DFT results

Within DFT-r2SCAN, Y2S3 in Fddd is found to have a cell volume per atom of 26.1 Å³/atom. Measurements on Y2S3 (P21/m) find a volume of 23.57 Å³/atom (293 K, diffraction).
HfO in P-62m was studied in DFT-r2SCAN, where its cell volume per atom equals 12.4 Å³/atom.
Within DFT-r2SCAN, Mg3ZnO4 in P3m1 (+1% uniaxial strain along [0001]) is found to have an energy difference ΔE with respect to the unstrained lattice of 0.593 meV atom⁻¹ and a uniaxial normal stress (compression negative) of 1.750 GPa.
Within DFT-PBEsol, CsRbGeBr4 in I4mm, no. 107 (-1% biaxial strain in the (110) plane) is found to have a cell volume per atom of 36.1 Å³/atom.
Within DFT-r2SCAN, Ga3Al4Sb7 in I-4m2, no. 119 is found to have an electron band mass of 0.09 mₑ.
Within MGGAC, ordered Sc0.5In0.25Al0.25N in P3m1, no. 156 is found to have an electron band mass of 0.29 mₑ.
Within DFT-r2SCAN, TaAu in P4/mmm (on the lattice of TaPt) is found to have a phonon-limited in-plane resistivity ρab at 300 K of 8.640 micro-ohm cm, a c-axis electron-phonon resistivity at 300 K of 15.03 micro-ohm cm, an EPC constant λ of 0.449 and an electron mean free path at 300 K of 8.496 nm.
Within DFT-r2SCAN, SrPdH4 in Immm, no. 71 (+1.5% shear strain between [001] and [100]) is found to have an energy difference ΔE with respect to the unstrained lattice of 0.086 meV atom⁻¹ and a σ_shear of 0.148 GPa.